DFT results

Within SevenNet-0 (machine-learned potential), KGdS₂ (R3̄m, no. 166) is found to have a formation enthalpy of -1.90 eV atom⁻¹.
The (100) surface plane of Pd₄Au₃Sn (I4/mmm, no. 139) (d_slab = 6.3 Å) was studied in HSE12s, where its calculated band gap equals 0.00 eV.
Within GGA-PBEsol, Fe₅Pt₂PdNi₂ (P4mm, no. 99) is found to have a density of electronic states g(E) within roughly 0.4 eV on either side of the Fermi level of 0.843 states/eV per atom, a spin polarization near E_F of -46.25 % and a highest spin moment of any atom of 2.809 Bohr magnetons.
Within PET-OMAD-S (machine-learned potential), the (110) surface plane of Ti₅Mo₃ (P4/mmm, no. 123) (d_slab = 11.2 Å) is found to have a surface formation energy of 2.06 J/m^2.
Ta₃VSe₁₀ (Pm, no. 6) was studied in HSE06+D3, where its average volume per atom equals 32.3 A^3/atom.
Sr₂Cu₃O₅ (Cmmm, no. 65) was studied in GGA-PBEsol, where its density of electronic states g(E) within roughly 0.4 eV on either side of the Fermi level equals 0.267 states/eV per atom.
Within r²SCAN, the (010) surface plane of Y₆BSe₃S₂ (C2/m, no. 12) (d_slab = 5.9 Å) is found to have a surface formation energy of 1.00 J/m^2.
Niobium incorporated on the tantalum sublattice (NbTa) in TaMn₂Ga (Fm3̄m, no. 225) (1 of 8 replaced) was studied in vdW-DF-cx (remark: doubtful: it includes the strain energy of another functional's geometry), where its substitution energy equals 0.29 eV.
A 2D slab of InGaSTe (R3m, no. 160) (3 ML) was studied in rVV10 (remark: doubtful), where its CBM depth below vacuum equals 5.80 eV.
Within r2SCAN+D3(BJ), 1T-tantalum ditelluride (P3̄m1, no. 164) is found to have an average volume per atom of 27.2 A^3/atom. Measurements on TaTe2 (C2/m) find a volume of 26.32 Å³/atom (diffraction).
Within MS1, TmH3 (P63/mmc) is found to have a magnetic moment of 0.47 Bohr magnetons per atom.
Within SOGGA, RuIr₂NiAl₄ (P4mm, no. 99) (remark: doubtful: it includes the strain energy of another functional's geometry) is found to have a formation enthalpy of -0.81 eV atom⁻¹.
Within WC, zinc incorporated on the magnesium sublattice (ZnMg) in MgCuSnS₄ (Imma, no. 74) (1 of 4 replaced) is found to have a density of electronic states g(E) within roughly 0.4 eV on either side of the Fermi level of 0.624 states/eV per atom.
Within r2SCAN+rVV10, the (112̄0) surface plane of RbMgCrF₆ (P312, no. 149) (d_slab = 5.2 Å) is found to have a highest spin moment of any atom of 2.440 Bohr magnetons.
Within PET-MAD-S 1.6 (machine-learned potential), ZrTa₆W (Pm3̄, no. 200) is found to have an average volume per atom of 18.5 A^3/atom.
Within TASK, a sheet of Sc2S2BrI (Pmm2) (2 layers) is found to have a calculated E_g^dir of 2.586 eV.
Within HSE12, the (101̄0) surface plane of LuIrSn (P6̄2m, no. 189) (d_slab = 19.3 Å) (remark: doubtful: it includes the strain energy of another functional's geometry) is found to have a surface formation energy of 1.60 J/m^2.
A (010) film of InAuZrTe3 (about 8 Å thick (on the ordered crystal's own axes), with Hg for the outermost In) was studied in HSE, where its calculated band gap equals 0.00 eV.
Within HSE, Pb substituting for Al (next to 4 P) in Al4P3As (Pmm2) (1 in 16) (remark: doubtful: the run may have ended in a false, metastable or unconverged electronic or spin state) is found to have a calculated maximum gap around the Fermi energy of 1.321 eV, a calculated ε(lowest unoccupied) − ε(highest occupied) of 0.000 eV, a net spin magnetic moment per cell of 0.500 Bohr magnetons and a highest spin moment of any atom of 0.060 Bohr magnetons.
Within PBEsol+DMFT, chlorine incorporated on the oxygen sublattice (ClO) in BaTaRhO₆ (P312, no. 149) (dopant: Cl, 16.7%) is found to have a largest lasting magnetic moment of any d shell in the paramagnetic regime of 0.758 Bohr magnetons and a largest equal-time local magnetic moment of any d shell of 1.391 Bohr magnetons.
Within r2SCAN+SOC, rhenium incorporated on the niobium sublattice (ReNb) in Nb₃In (Pm3̄n, no. 223) (1 of 24 replaced) is found to have a density of electronic states g(E) within roughly 0.4 eV on either side of the Fermi level of 1.178 states/eV per atom.
Within MS-B86bl, titanium incorporated on the vanadium sublattice (Ti_V) in Ta₂V₃Co (R3̄m, no. 166) (1 of 12 replaced) is found to have a density of electronic states g(E) within roughly 0.4 eV on either side of the Fermi level of 1.036 states/eV per atom.
A neutral In vacancy in Mn2Pd4InSn (R-3m) (32-atom cell) was studied in SCAN+rVV10 (remark: doubtful), where its net spin magnetic moment per cell equals 35.06 Bohr magnetons.
The (101̄0) surface plane of LiCrSe₂ (P3̄m1, no. 164) (d_slab = 9.5 Å) was studied in HISS, where its highest spin moment of any atom equals 3.197 Bohr magnetons.
Within r²SCAN, In₄TaNb₃O₁₆ (C2, no. 5) is found to have a harmonic mean of the directional hole effective masses of 3.194 m_0 and a mixing energy relative to InTaO₄ and InNbO₄ in the C2 structure of -0.328 meV atom⁻¹.
Within HSE, Li4Si2Se5S (Cm) (remark: doubtful: it includes the strain energy of another functional's geometry) is found to have a formation enthalpy of -1.01 eV atom⁻¹.
Ba₃CaPt₆Cu₂ (R3m, no. 160) was studied in r²SCAN, where its formation enthalpy equals -0.71 eV atom⁻¹.
Mg₂AlNb₆C₃ (Cm, no. 8) was studied in PET-OMAD-S (machine-learned potential), where its formation enthalpy equals -0.40 eV atom⁻¹.
The (0001) surface of InCrO3 (R-3) (9.4 Å film) was studied in HSE, where its magnetic moment equals 0.60 Bohr magnetons per atom.
Within HSE03, BaCu₂Ga₅ (Immm, no. 71) is found to have a density of electronic states g(E) within roughly 0.4 eV on either side of the Fermi level of 0.281 states/eV per atom.
KTaO3 (R-3) was studied in B3LYP, where its calculated maximum gap around the Fermi energy equals 6.430 eV and its calculated ε(lowest unoccupied) − ε(highest occupied) equals 6.430 eV. Measurements on KTaO3 (perovskite) find a band gap of 3.5 eV (indirect).
The (110) surface plane of CoAsO₄ (Imma, no. 74) (d_slab = 8.0 Å) was studied in HSE12, where its calculated E_g^dir equals 4.335 eV.